With MS0, we obtain for BaRhSbO6 [P-31c] (remark: doubtful) a CBM effective mass of 4.06 mₑ.
With TASK, we obtain for C₂HgN₂Se₂ [P2₁/c] a CBM effective mass of 1.19 mₑ.
Calculations on Mg₂SiO₄ (dimagnesium silicate) [Cmc2₁] with DFT (r2SCAN) yield a CBM effective mass of 0.39 mₑ.
Calculations on C₁₀H₁₂As₂O₈S₂ [P1̄] with DFT (LDA) yield a CBM effective mass of 1.38 mₑ.
Calculations on SrYAgSe₃ [Cmcm] (+0.5% (100) biaxial strain) with DFT-PBEsol yield a CBM effective mass of 0.72 mₑ.
Calculations on CuGe₂O₅ [P1̄] with DFT-PBEsol (remark: doubtful: the gap is so narrow that the bands may be inverted) yield a CBM effective mass of 1.82 mₑ.
With DFT-PBEsol, we obtain for RbHg₂ScTe₄ [I222] (+1.5% [010]/[100] shear strain) a CBM effective mass of 0.48 mₑ.
In experiments on Bi2O2Se (I4/mmm), the electron mass is 0.13 m_e (in the basal plane, Shubnikov-de Haas oscillations). Calculations on Bi₂O₂Se (bismuth oxyselenide) [I4/mmm] with vdW-DF2 (remark: doubtful: the gap is so narrow that the bands may be inverted) yield a CBM effective mass of 0.16 mₑ.
With SCAN, we obtain for LaLiCdAs₂ [P3m1] (-0.75% (0001) biaxial strain) a CBM effective mass of 0.47 mₑ.
Calculations on CsK₃S₂ [I4̄2d] with DFT-PBEsol yield a CBM effective mass of 0.35 mₑ.
With DFT-PBEsol, we obtain for hexagonal lithium iodate (+2% uniaxial deformation along [0001], cell otherwise fixed) a CBM effective mass of 0.77 mₑ.
With GLLB-SC, we obtain for In2S3 [R-3c] (+0.75% uniaxial strain along [0001]) a CBM effective mass of 0.11 mₑ.